Simulation summary

## orthorhombic SrPb₂Se₃ (Immm, orthorhombic)
OFR2 results
hole eff. mass (directional harmonic avg.): 0.257 m_0

## tetragonal CdYPd₅AsP (P4mm, tetragonal)
MACE-MPA-0 (machine-learned potential) results
G_VRH: 31.69 GPa
E_Hill: 87.01 GPa
elastic tensor component C11: 154.7 GPa
elastic tensor component C12: 73.06 GPa
elastic tensor component C13: 106.1 GPa
elastic tensor component C33: 156.5 GPa

## orthorhombic Ti₂Br₅Cl (Amm2, orthorhombic)
r²SCAN results
remark: doubtful: it includes the strain energy of another functional's geometry
formation energy: -1.64 eV/atom

## IrGe (F-43m)
RPA@r2SCAN results
formation energy: 0.31 eV/atom
measured: IrGe (Pnma): formation enthalpy -66.21 kJ/mol (direct synthesis calorimetry)

## cubic NbCoNiAl (F4̄3m, cubic)
LDA results
remark: doubtful
G_VRH: 40.45 GPa
E_Hill: 114.4 GPa
elastic tensor component C11: 256.0 GPa
elastic tensor component C12: 205.2 GPa
elastic tensor component C44: 55.31 GPa
Poisson's ratio (Voigt–Reuss–Hill average): 0.414

## monoclinic Sr₂CuN₂O₈ (C2/m, monoclinic)
r²SCAN results
maximum local spin moment: 0.609 μB

## C6H9BF3NO (P21/c)
rVV10 results
formation energy: -0.80 eV/atom

## rhombohedral Ba₃In₄O₉ (R32, rhombohedral)
SevenNet-l3i5 (machine-learned potential) results
formation energy: -1.96 eV/atom

## C15 CaPd₂ (Fd3̄m, cubic)
LDA results
electronic DOS in a window of about ±0.2 eV centered on the Fermi energy: 0.579 states/eV per atom

## rhombohedral La₄Ti₃O₁₂ (R3̄, rhombohedral), sheared by +5.4% between the [112̄0] and [11̄00] axes
HSE06 results
computed smallest valence-to-conduction band gap at the same k-point: 4.379 eV
measured: unstrained La4Ti3O12 (R-3): band gap 3.95 eV (powder, diffuse reflectance onset)

## rhombohedral Cu₃TaS₃Te (R3m, rhombohedral), under uniaxial strain of +2% in the [11̄00] direction
SCAN+rVV10 results
computed bandgap: 1.75 eV

## orthorhombic Rb₂SnSb₂ (Ibam, orthorhombic)
SevenNet-0+D3(BJ) (machine-learned potential) results
remark: without LO-TO splitting
ω_max(Γ): 155 cm⁻¹